Simulation summary

LDA gives a sheet of SbP in Aem2 (1 layer) (remark: doubtful) an ionization energy of 4.66 eV.

optB88-vdW gives the anosovite-type tantalum(V) nitride(001) surface (5.1 Å slab) an ionization energy of 5.26 eV. Experimentally, Ta3N5 (orthorhombic, Cmcm) has an ionisation energy of 6.2 eV (nanostructure, UPS).